lanthanum niobate (Cmc21) was studied in r²SCANh, where its volume equals 13.6 Å³/atom. When LaNbO4 (C2/c) is measured, the volume is 13.95 Å³/atom (diffraction).
A (103) slab of RuIr2ZnGa2Ge2 (Pnn2) was studied in DFT-r2SCAN (remark: may be polar), where its surface formation energy equals 1.52 J m-2.
Within DFT-r2SCAN, Cu3Al13O26H10 (R-3m) is found to have an electronic dielectric constant of 3.51, a lowest optical phonon frequency ω_opt(Γ) of 15 cm⁻¹, a wavenumber of the highest vibrational mode at the Brillouin zone center with TO–LO splitting of 2069 cm⁻¹ and an average frequency of the IR-active modes of 278 cm⁻¹.
Rh2O3(II)-type aluminum oxide was studied in DD-RSH-CAM, where its theoretical E_g^dir − E_g (DD-RSH-CAM) equals 0.00 eV.
InGa3Se4 (Pnma) (temperature: 300) was studied in r²SCAN+rVV10, where its κ_ph ∥ c (300 K, BTE, r2SCAN) equals 2.56 W m-1 K-1.
Within r²SCAN+rVV10, a (100) slab of beta-sodium metavanadate is found to have an ionization potential of 6.84 eV.
Within isotropic Eliashberg theory in r²SCAN, V5ReSi2 (P-4m2) is found to have an isotropic Eliashberg T_c of 0.0 K.
Nb3B2 (P4/mbm) was studied in DFT-r2SCAN, where its r2SCAN square-wire resistivity ρ (w = 8 nm, T = 300 K, any SOC correction included) equals 18.8 uOhm cm, its Drude relaxation time at 300 K (r2SCAN, with any spin-orbit correction) equals 24.5 fs, its phonon-limited resistivity at 77 K from the Ziman formula (r2SCAN, including any spin-orbit correction) equals 0.63 uOhm cm, its plasma frequency ω_p (r²SCAN, with any spin-orbit correction) equals 4.72 eV, its (1/ρ)(dρ/dT) of the phonon-limited resistivity at 300 K in r2SCAN with any SOC correction equals 0.434 % per K and its resistivity anisotropy ρ_max/ρ_min (r2SCAN, with any spin-orbit correction) equals 1.70.